Computed values

| Crystal | Symmetry | System | Theory | Remark | Mean atomic volume [Å³/atom] | measured |
|---|---|---|---|---|---|---|
| SnAg2Pd | No. 225 | - | RPBE | - | 19 | - |
| FeAlNi2 | No. 123 | +3% strain applied along the [001] axis | PBE | - | 12 | - |
| ZnCdSeTe | No. 156 | (11-20) in-plane biaxial strain of +1.5% | LDA | - | 28 | - |
| Pt2Rh | No. 164 | - | PET-OMat-S (machine-learned potential) | - | 15 | - |
| Sn3Eu | No. 123 | - | PBEsol | - | 26 | - |
| VTaC2 | P-6 | - | PBE | - | 11 | - |
| Mg3ZnSe4 | Cmmm | - | SevenNet-0 (machine-learned potential) | - | 21 | - |
| Bi3SbTe6 | No. 8 | (100) in-plane biaxial strain of -1% | GFN1-xTB (tight binding) | - | 30 | - |
| c-BP | - | (001) in-plane biaxial strain of +1.5% | LDA | - | 12 | unstrained BP (F-43m): volume = 11.77 Å³/atom (diffraction) |
| Ga4NAs3 | No. 65 | - | PET-OMAD-S (machine-learned potential) | doubtful: it relaxed to a cell whose proportions differ from the given one's by over 8% | 16 | - |
| AlNi2W | No. 225 | at a pressure of 8 GPa | EAM (force field) | - | 13 | - |
| In6N5P | No. 8 | - | PBE | - | 18 | - |
| CdPbGeS4 | No. 82 | - | PBEsol | - | 27 | - |
| Cu2CN2 | I4/mmm | -1.5% biaxial strain in the (100) plane | WC | - | 12 | - |
| TaNb5N6 | P-6m2 | - | PET-OMat-S (machine-learned potential) | - | 11 | - |
| ZnCd2SeTe2 | No. 44 | - | Stillinger-Weber (force field) | - | 30 | - |